DFT-r2SCAN run on monoclinic tellurium dioxide (TeO2) (C2), pressurized to 3 GPa (remark: without LO-TO splitting) finished: highest zone-center phonon frequency = 772 cm-1; vs experiment: TeO2 (P43212) at ambient pressure: highest zone-centre phonon 786 cm⁻¹ (single crystal, 85 K, Raman scattering)
DFT (LDA) run on rhombohedral Zr2Ti2Ru (R-3m) (remark: doubtful: it includes the strain energy of another functional's geometry) finished: formation energy = -0.29 eV/atom
DFT-PBEsol run on BaGeAs (P-6m2) finished: bulk modulus = 47 GPa
DFT (LDA) run on rhombohedral Cs2Ge2O3 (R-3m) finished: elastic constant C13 = 6.44 GPa, elastic constant C33 = 39.92 GPa, elastic constant C44 = 12.13 GPa, Poisson's ratio (Hill average) = 0.215, longitudinal speed of sound in a polycrystal = 3.659 km/s, transverse speed of sound in a polycrystal = 2.205 km/s